According to PBEsol, monoclinic ordered Mo$_{0.5}$W$_{0.5}$O$_2$ (Pc) has an average volume per atom of 11 Å^3/atom.

At the SevenNet-0 (machine-learned potential) level, B33 ZrNi shows an average volume per atom of 17 Å^3/atom. Experiment gives it a volume of 16.65 Å³/atom (diffraction).

According to PBE, Cu3Sn (P63/mmc) has an average volume per atom of 15 Å^3/atom. When Cu3Sn (Cmcm) is measured, the volume is 14.29 Å³/atom (293 K, diffraction).

At the PBE level, tetragonal Cs$_2$CdF$_4$ (I4/mmm) shows an average volume per atom of 22 Å^3/atom.

According to PBEsol, A15 Nb3Al (Pm-3n) has an average volume per atom of 17 Å^3/atom.

At the PBEsol level, hexagonal carborundum (P$\bar{6}$m2) shows an average volume per atom of 11 Å^3/atom. Measurements on SiC (R3m) find a volume of 10.35 Å³/atom (diffraction).

At the PET-OMat-S (machine-learned potential) level, chalcopyrite copper indium selenide shows an average volume per atom of 25 Å^3/atom. In experiments on CuInSe2 (I-42d), the volume is 24.30 Å³/atom (293 K, diffraction).

At the PBE+D3(BJ) level, monoclinic ordered HfTe$_{1.5}$S$_{1.5}$ (Pm) shows an average volume per atom of 25 Å^3/atom.

At the LDA level, orthorhombic In$_3$AlP$_3$Sb (Amm2) shows an average volume per atom of 26 Å^3/atom.

According to MACE-MPA-0 (machine-learned potential), monoclinic ScInGe$_2$O$_7$ (C2) has an average volume per atom of 13 Å^3/atom.

At the PET-MAD-S 1.6 (machine-learned potential) level, tetragonal Na$_4$MgTe$_2$Br$_2$ (I4/mmm) shows an average volume per atom of 27 Å^3/atom.

At the PET-MAD-S 1.6 (machine-learned potential) level, orthorhombic K$_2$PdBrCl$_3$ (Amm2) shows an average volume per atom of 30 Å^3/atom.

According to PBEsol, alpha-niobium subcarbide (Pnma) has an average volume per atom of 14 Å^3/atom.

At the MACE-MPA-0 (machine-learned potential) level, tetragonal ZrNbO$_4$ (P$\bar{4}$m2) shows an average volume per atom of 11 Å^3/atom.

According to PBE+D3(BJ), AlGaSb2 (P-4m2) has an average volume per atom of 29 Å^3/atom.

At the PBEsol level, trigonal ordered CdSe$_{0.5}$Te$_{0.5}$ (P3m1) shows an average volume per atom of 31 Å^3/atom.

According to PET-MAD-S 1.6 (machine-learned potential), monoclinic Sc$_2$InN$_3$ (C2/m) has an average volume per atom of 12 Å^3/atom.

At the Stillinger-Weber (force field) level, orthorhombic Zn$_5$S$_3$SeTe (Imm2) shows an average volume per atom of 22 Å^3/atom.

At the PBEsol level, monoclinic KNa$_2$N$_9$ (C2/m) shows an average volume per atom of 16 Å^3/atom.

At the PBEsol level, Pd2Sb2TeSe (P21) shows an average volume per atom of 22 Å^3/atom.

According to SevenNet-0 (machine-learned potential), monoclinic SnGeW$_2$O$_{10}$ (Pm) has an average volume per atom of 18 Å^3/atom.

At the MACE-MPA-0 (machine-learned potential) level, Mn3Sn (P63/mmc) shows an average volume per atom of 14 Å^3/atom.

According to MACE-MPA-0+D3(BJ) (machine-learned potential), Al3Sb2P (I-4m2) has an average volume per atom of 26 Å^3/atom.

At the vdW-DF-C09 level, C15 HfNi$_2$ shows an average volume per atom of 13 Å^3/atom. Experimentally, HfNi2 (Fd-3m) has a volume of 13.72 Å³/atom (diffraction).

According to LDA, trigonal RuWN$_2$ (P3m1) has an average volume per atom of 11 Å^3/atom.

According to MEAM (force field), rhombohedral CoPt (R$\bar{3}$m) has an average volume per atom of 14 Å^3/atom. In the lab, CoPt (P4/mmm) shows a volume of 13.34 Å³/atom (diffraction).

According to revPBE, orthorhombic Co$_2$ZrSi$_2$ (Fmmm) has an average volume per atom of 14 Å^3/atom.

At the SevenNet-0 (machine-learned potential) level, tetragonal BaSrHfTiO$_6$ (I$\bar{4}$) shows an average volume per atom of 14 Å^3/atom.

According to r2SCAN, half-Heusler TaFeSb (F$\bar{4}$3m) has an average volume per atom of 17 Å^3/atom.

At the r2SCAN level, monoclinic ZrScAg$_3$Hg$_3$ (Pm) shows an average volume per atom of 20 Å^3/atom.

According to LDA, monoclinic ScInSi$_2$O$_7$ (C2) has an average volume per atom of 11 Å^3/atom.

According to rev-vdW-DF2, tetragonal ordered FeSe$_{0.5}$Te$_{0.5}$ (P4mm) has an average volume per atom of 19 Å^3/atom.